Computed values

crystal; space group; case; observed; functional; remark; result
MgTe4Zn3; I-42m, No. 121; compare: mixture; -; LDA; -; "V0 (LDA) 28.21 Å^3/atom; LDA formation energy -0.494 eV/atom"
Ca2O3Sc; Immm, No. 71; -; -; vdW-DF-cx; -; enthalpy of formation -3.09 eV/atom
NiV2O6; C2/c; -; -; r2SCAN+U; -; theoretical direct gap Eg^dir 2.97 eV
Ca2NdTaO6; P21; (10-2) surface; -; r2SCAN; -; surface formation energy 1.28 J/m²
iron diboride; Pnma, No. 62; -; FeB2 (P6/mmm): volume 8.12 Å³/atom (diffraction); r2SCAN; -; average volume per atom 7.1 Å^3/atom
BaCu2Rh; R3m, No. 160; -; -; r2SCAN with the coupling to phonons; -; r2SCAN Sommerfeld coefficient 5.06 mJ/(mol K²)
CuAuTe2Se2; P2/c; -; -; HSE06; -; "theoretical direct gap Eg^dir 0.60 eV; theoretical Eg (with SOC) 0.20 eV"
Y3Au4Zn2; Amm2; -; -; r2SCAN; -; enthalpy of formation -0.80 eV/atom
osmium tetraphosphide; P2_1/c, No. 14; -; OsP4 (r, CdP4 type, P21/c): band gap 0.4 eV (powder, 300 to 500 K, thermal gap, twice the resistivity activation energy, resistivity vs temperature); r2SCAN; -; theoretical energy band gap 1.02 eV
AlMoO3; P2_1/c, No. 14; -; -; r2SCAN+U; -; enthalpy of formation -2.56 eV/atom
CuGa3P2Se2; P-4m2, No. 115; -; -; HSE06; -; "theoretical direct gap Eg^dir 1.62 eV; theoretical Eg (with SOC) 1.57 eV"
AgGaLi3; P2_1/m, No. 11; -; -; r2SCAN; -; "r2SCAN square-wire resistivity ρ (w = 8 nm, T = 300 K, any SOC correction included) 26.5 micro-ohm cm; Drude momentum relaxation time of electrons at 300 K in r2SCAN, with any spin-orbit coupling correction included 11.8 fs; electrical resistivity due to phonon scattering at 77 K in the Ziman approximation, using r2SCAN with any correction for spin-orbit interaction 2.88 micro-ohm cm; plasma frequency (r2SCAN, with any SOC correction) 4.84 eV; d ln ρe-ph/dT at T = 300 K (r2SCAN, SOC-corrected where applicable) 0.372 % per K; resistivity along the most resistive direction divided by that along the least resistive (r²SCAN, any spin-orbit correction included) 2.37"
MnNi15Zn4; P4/mmm; -; -; r2SCAN; -; "maximum on-site magnetic moment 3.46 Bohr magnetons; μ_0M_s 0.56 T; Fermi-level spin polarization magnitude 50 %; ferromagnetic stabilization energy relative to the lowest competing magnetic order 9 meV per magnetic atom"
CaO7Ti2Zr; P-1, No. 2; -; -; r2SCAN; -; net magnetization 0.00 Bohr magnetons per atom
A15 Ti3Ir; Pm-3n; -; -; r2SCAN; -; "spin polarization of the current (negative for minority spin) 9 %; minimum plasma energy ħω_p over all directions 3.23 eV; largest principal plasma frequency 3.23 eV; resistivity scaling figure of merit ρ0 × λ 13.0 10⁻¹⁶ Ω m²; ρλ along the best axis 13.0 10⁻¹⁶ Ω m²; worst-axis ρλ product 13.0 10⁻¹⁶ Ω m²"
GeSe2Sr; Pmc2_1, No. 26; -; -; r2SCAN+rVV10; -; "volumetric mass density 5.11 g/cc; energy above the convex hull of competing phases 43 meV/atom; cohesive energy of the solid 4.14 eV/atom"
Cs2P2S6; Immm, No. 71; -; -; HSE06; -; theoretical energy band gap 2.82 eV
nickel sulphate; Cmcm, No. 63; -; -; r2SCAN; -; offset of the first spectral maximum above the first inflection 1.7 eV
Al5Dy9S21; R3, No. 146; -; -; r2SCAN; -; "volumetric mass density 5.16 g/cc; energy above the convex hull of competing phases 6 meV/atom"
Cs2Se3Zr; Cmcm, No. 63; -; -; r2SCAN; -; "volumetric mass density 4.32 g/cc; energy above the convex hull of competing phases -72 meV/atom; cohesive energy of the solid 4.08 eV/atom"
In3S6Sc; R3, No. 146; -; -; a photodiode's simulation (drift-diffusion, with HSE06's gap and AMSET on r2SCAN's bands); -; "efficiency-bandwidth product 0.00 GHz; QE at 580 nm 0.00 %"
Sb8Te9; R-3m, No. 166; -; -; HSE06+D3; -; enthalpy of formation -0.11 eV/atom
2H-LiNbS2; P63/mmc; -; -; HSE06; -; "theoretical direct gap Eg^dir 2.02 eV; theoretical Eg (with SOC) 1.13 eV; volumetric mass density 4.38 g/cc; energy above the convex hull of competing phases -70 meV/atom"
Bi2O5Te; Aem2, No. 39; -; -; HSE06 with spin-orbit coupling where it matters, at 300 K; -; conduction-band DOS effective mass from HSE06 1.09 m0
Hf3NbC2N2; R-3m; (01-15) surface; -; r2SCAN; -; E_vac − EF 3.01 eV
AlIn2N3; Cmc2_1, No. 36; -; -; G0W0@r2SCAN; -; "G0W0 Fermi surface complexity factor for holes 1.3; mh* (G0W0, lightest direction) 1.35 m0; mh* (G0W0, heaviest direction) 1.87 m0; assured Fermi surface complexity factor for holes from G0W0 1.3; assured valence-band density of states effective mass in the G0W0 approximation 1.88 m0"
CaMn4Si4Zr; P4/mmm, No. 123; -; -; r2SCAN; -; "1/α at 30.4 nm (TDDFT) 18.2 nm; 1/α at 58.4 nm (TDDFT) 24.3 nm; TDDFT reflectance at 30.4 nm 1.13 %; TDDFT reflectance at 58.4 nm 7.3 %"
B4InLiO10Sr2; P2_1/c, No. 14; -; volume 11.30 Å³/atom (diffraction); r2SCANh; -; average volume per atom 11.3 Å^3/atom
CuInS4Sn; Imma, No. 74; -; -; r2SCAN; -; "κL along a at 300 K (BTE, r2SCAN) 4.26 W m⁻¹ K⁻¹; b-axis lattice thermal conductivity at 300 K from the Boltzmann transport equation with r2SCAN 3.25 W m⁻¹ K⁻¹; c-axis lattice thermal conductivity at 300 K from the Boltzmann transport equation with r2SCAN 4.01 W m⁻¹ K⁻¹; phonon mean free path at which the normalized cumulative κL reaches 0.5 (BTE with r2SCAN, T = 300 K) 81.1 nm; average LTC at 300 K excluding isotope scattering, from r2SCAN Boltzmann transport calculations 3.86 W m⁻¹ K⁻¹; four-phonon (4ph) share of scattering among the phonons responsible for heat transport at 300 K from the Peierls–Boltzmann equation in r2SCAN 11.9 %"
Sc11Nb3O24; P1; -; -; HSE06; without LO-TO splitting; ω_max(Γ) 827 cm^-1
ScF3; Pm-3m; -; -; HSE06 with independent particles; -; "Abbe number νd calculated with HSE06 bands 77.5; independent-particle optical dielectric constant from the HSE06 band structure 1.97; linear absorption coefficient at a wavelength of 193 nm from HSE06 hybrid-functional bands 0 per μm"
O3Rb2Zn2; P2_1/c, No. 14; -; -; HSE06; -; theoretical energy band gap 3.07 eV